Computed values

LDA run on In2GaYN4 (space group Pm), -1% [001] uniaxial strain finished: hole mass (harmonic mean over directions) = 2.027 m_e
PBEsol run on La3Ni4Si4 (space group Immm), +0.5% biaxial strain in the (001) plane finished: longest distance from Ni to its first shell of neighbours = 2.356 Å, strain normal to the (001) plane = -0.491 %
r2SCAN run on HfW2TiO8 (space group Cmmm), +0.5% uniaxial strain along [001] finished: longest distance from Hf to its first shell of neighbours = 2.139 Å, mean transverse strain = -0.149 %
PBE run on BaPbSn2F8, 2D sheet finished: lattice constant a = 4.382 Å, lattice constant b = 7.736 Å, mean distance to the nearest neighbour = 2.242 Å, height between the outermost atoms = 6.556 Å, shortest distance from Sn to its first shell of neighbours = 2.047 Å, longest distance from Sn to its first shell of neighbours = 2.279 Å
PBEsol run on ZnGeSi2N4 (space group I-4), -2% uniaxial strain along [001] (remark: doubtful) finished: density of states within about 0.2 eV of the Fermi level = 0.075 states/eV per atom
PBE run on HfSiO4 (space group Ima2), -1% uniaxial strain along [100] finished: theoretical band gap = 4.4 eV [observed: unstrained HfSiO4 (amorphous): band gap = 6.0 eV]
PBEsol run on TaWMoN3 (space group P-6) finished: volume = 11 Å³ per atom
PBE run on rutile MoO2 (space group P42/mnm) finished: density of states within about 0.2 eV of the Fermi level = 0.290 states/eV per atom, spin polarisation near the Fermi level = 62.75 %, largest spin moment on one atom = 1.699 μB
PBEsol run on Co3Fe (space group C2/m), +2.4% biaxial strain in the (001) plane finished: volume = 11 Å³ per atom
rev-vdW-DF2 run on Ti2TaCo3 (space group Cm) (remark: doubtful: it includes the strain energy of another functional's geometry) finished: energy of formation = -0.2 eV per atom
HSE06@PBE run on ordered Ga0.8Al0.2As (space group Imm2), -2.25% [100] uniaxial strain finished: theoretical smallest direct gap = 1.412 eV [observed: Ga0.8Al0.2As (alloy, F-43m): band gap = 1.76 eV (film, low temperature, -400 mV bias, photocurrent onset)]
PBE run on Ta4MoWCo2 (space group P4/mmm), under biaxial strain of +1.5% in the (110) plane finished: strain normal to the (110) plane = -1.277 %
MACE-MPA-0 (machine-learned potential) run on ordered CdS0.8Se0.2 (space group R3m) finished: energy of formation = -0.6 eV per atom
rSCAN run on Zr4AlSn (space group P-6m2) (remark: doubtful: it includes the strain energy of another functional's geometry) finished: energy of formation = -0.5 eV per atom
MACE-MPA-0 (machine-learned potential) run on PbSrRu2O6 (space group Fm-3m), at p = 3 GPa finished: volume = 13 Å³ per atom
HSE06@PBE run on CdS (space group P63/mmc) finished: theoretical smallest direct gap = 1.409 eV [observed: CdS (wurtzite, P63mc): band gap = 2.42 eV (at Γ)]
revPBE+D3(BJ) run on SrHg2SnO5 (space group P3m1) (remark: doubtful) finished: density of states within about 0.2 eV of the Fermi level = 0.078 states/eV per atom
LDA run on ordered Sn0.5Si0.5C (space group P63mc) finished: hole mass (harmonic mean over directions) = 0.483 m_e
PBEsol run on MnFeNi2 (space group Pmmm), -3.6% (001) biaxial strain, out-of-plane dimension fixed finished: mean distance to the nearest neighbour = 2.387 Å, shortest distance from Mn to its first shell of neighbours = 2.387 Å, longest distance from Mn to its first shell of neighbours = 2.474 Å
PET-OMat-S (machine-learned potential) run on hcp Rh (space group P63/mmc) finished: volume = 14 Å³ per atom [observed: Rh (Fm-3m): volume = 13.75 Å³/atom (diffraction)]
PET-OMAD-S (machine-learned potential) run on HfTaCN (space group P3m1), P3m1 ordering, 62% unlike pairs finished: energy of formation = -0.9 eV per atom
PBEsol run on GeBiSbSe4 (space group I-4m2) finished: density = 6.550 g/cm³, mean distance to the nearest neighbour = 2.810 Å, lattice constant a = 5.713 Å, lattice constant c = 11.18 Å, mean distance from the Se site to its first shell of neighbours = 2.849 Å
PBE run on ordered Ge1.5Sn1.5N4 (space group P-6) finished: density = 5.538 g/cm³, mean distance to the nearest neighbour = 1.914 Å, lattice constant a = 8.512 Å, lattice constant c = 3.279 Å, mean distance from the Sn site to its 4 nearest neighbours = 2.044 Å
LAK run on Ba4PdO6 (space group R-3c), under biaxial strain of +2.4% in the (10-10) plane finished: hole mass (harmonic mean over directions) = 1.530 m_e, energy relative to the unstrained cell = 8.527 meV/atom, mean in-plane stress, positive in tension = 3.292 GPa